Computed values

Calculations on a (110) slab of manganese platinum antimonide (MnPtSb) (F4̄3m) (8.8 Å thin film) with BLYP yield a magnetic moment of 1.3 Bohr magnetons per atom. Experimentally, Fe (Im-3m) has a saturation moment per atom of 2.2 μB (bcc, 0 K). Calculations on bcc iron (Im3̄m) with revPBE yield a magnetic moment of 2.1 Bohr magnetons per atom. Calculations on the (110) Heusler FeRu₂Si surface (4.2 Å thin film) with PBE yield a magnetic moment of 0.9 Bohr magnetons per atom. Calculations on a (001) slab of nickel (roughly 9 Å in thickness, outermost Ni sites occupied by Ru) with PBE yield a magnetic moment of 0.2 Bohr magnetons per atom. Calculations on Sb₂RuFeO₆ (R3) with PBEsol yield a magnetic moment of 0.4 Bohr magnetons per atom. Calculations on a (110) slab of niobium manganese nitride (NbMnN) (I4₁md) (4.5 Å thin film) with PBE yield a magnetic moment of 0.6 Bohr magnetons per atom. Calculations on TiFe3Co2 (Cmmm) with PBE (remark: doubtful) yield a magnetic moment of 1.5 Bohr magnetons per atom. Calculations on L11 CuNi with LDA yield a magnetic moment of 0.0 Bohr magnetons per atom. Calculations on intermetallic TiVMnCo (P4mm) with PBE yield a magnetic moment of 0.2 Bohr magnetons per atom. With r²SCAN, we obtain for Pr2O3 (P-3m1) a magnetic moment of 0.8 Bohr magnetons per atom. Experimentally, Co (Fm-3m) has a saturation moment per atom of 1.8 μB (fcc). With PBE, we obtain for fcc cobalt a magnetic moment of 1.6 Bohr magnetons per atom. With PBE, we obtain for the (010) lithium cuprate surface (Immm) (5.6 Å thin film) (remark: doubtful) a magnetic moment of 0.2 Bohr magnetons per atom. Calculations on cobalt zinc oxide (Co₅ZnO₈) (F4̄3m) with PBEsol yield a magnetic moment of 0.2 Bohr magnetons per atom. Calculations on a (110) slab of tetrataenite (FeNi) (7.0 Å thin film) with r²SCAN yield a magnetic moment of 1.8 Bohr magnetons per atom. With PBE, we obtain for the (100) TiAl3-type Pt₃V surface (5.8 Å thin film) a magnetic moment of 0.4 Bohr magnetons per atom. Calculations on the (110) intermetallic Fe₂CoNi surface (P4/mmm) (4.0 Å thin film) with PBE yield a magnetic moment of 2.0 Bohr magnetons per atom. With PBE, we obtain for the (110) surface of MoNiSi (F-43m) (7.9 Å film) a magnetic moment of 0.2 Bohr magnetons per atom. With PBEsol, we obtain for a (0001) slab of intermetallic CoNi₂ (around 12 Å thick, {111} surface in the parent cubic setting, substitutional Pt on the outermost Ni sites) a magnetic moment of 0.9 Bohr magnetons per atom. In the lab, Fe0.75Co0.25 (alloy, Im-3m) shows a saturation moment per atom of 2.45 μB (magnetization). With LDA, we obtain for Fe3Co (Pmma) a magnetic moment of 2.2 Bohr magnetons per atom. With LDA, we obtain for Hf4TiCrC2N4 (Amm2) (remark: doubtful) a magnetic moment of 0.2 Bohr magnetons per atom. With r²SCAN, we obtain for the (110) intermetallic Fe₄Ni surface (I4/m) (4.4 Å thin film) a magnetic moment of 2.6 Bohr magnetons per atom. In the lab, Fe0.5Co0.5 (Pm-3m) shows a saturation moment per atom of 2.42 μB (magnetization). With PBEsol, we obtain for intermetallic CoFe (P2/c) a magnetic moment of 2.1 Bohr magnetons per atom. With PBE, we obtain for a nanosheet of hafnium vanadium sulfide (HfVS₄) (P2/m) (1L) a magnetic moment of 0.2 Bohr magnetons per atom. With LDA, we obtain for manganese iron oxide (MnFeO₂) (I4₁/amd) a magnetic moment of 2.1 Bohr magnetons per atom. With LDA, we obtain for titanium manganese boride (TiMn₂B₆) (R3̄m) a magnetic moment of 0.4 Bohr magnetons per atom. With LDA, we obtain for a (001) slab of intermetallic CoPt (around 9 Å thick, {311} surface in the parent cubic setting, substitutional Pd on the outermost Pt sites) a magnetic moment of 1.1 Bohr magnetons per atom. With PBEsol, we obtain for the (110) intermetallic PdNi₃ surface (Pmmm) (6.2 Å thin film) a magnetic moment of 0.7 Bohr magnetons per atom. Calculations on intermetallic VMoCo₄ (C2/m) with WC yield a magnetic moment of 0.4 Bohr magnetons per atom. With SCAN, we obtain for CrCsP₂Te₇ (C2) a magnetic moment of 0.3 Bohr magnetons per atom. With vdW-DF, we obtain for the (100) intermetallic CoNi₆ surface (C2/m) (9.9 Å thin film) a magnetic moment of 0.8 Bohr magnetons per atom. Calculations on vanadium manganese carbide (VMn₇C₂) (P4/mmm) with LDA (remark: doubtful) yield a magnetic moment of 0.0 Bohr magnetons per atom. Calculations on the (0001) ferric oxide surface (R3̄c) (4.4 Å thin film) with r²SCAN+rVV10 yield a magnetic moment of 1.2 Bohr magnetons per atom.